CrGeTe2 (Pnnm, No. 58)
functional: DFT (LDA)
formation energy per atom: 0.14 eV per atom

Cd8Se4TeS3 (R3m, No. 160)
functional: DFT-PBE
formation energy per atom: -0.60 eV per atom

krutaite (copper diselenide)
functional: DFT-PBEsol
formation energy per atom: -0.11 eV per atom
expt.: CuSe2 (Pnnm): formation enthalpy = -43.1 kJ/mol (powder, 298.15 K, calorimetry)

ordered CdSe0.4Te0.6 (I-4m2, No. 119)
functional: DFT-PBEsol
formation energy per atom: -0.44 eV per atom

PdAuSn8 (C222, No. 21)
functional: PET-MAD-S 1.6 (machine-learned potential)
formation energy per atom: -0.06 eV per atom

MgGeO3 (magnesium metagermanate) (C2/m, No. 12)
functional: DFT-PBEsol
formation energy per atom: -2.18 eV per atom
expt.: MgGeO3 (phase not stated): formation enthalpy = -1208.3 kJ/mol (298 K)

K2NaN9 (C2/m, No. 12)
functional: DFT (LDA)
remark: doubtful: it includes the strain energy of another functional's geometry
formation energy per atom: -0.34 eV per atom

LaSi2TaO8 (I-4m2, No. 119)
functional: DFT-PBE
formation energy per atom: -2.85 eV per atom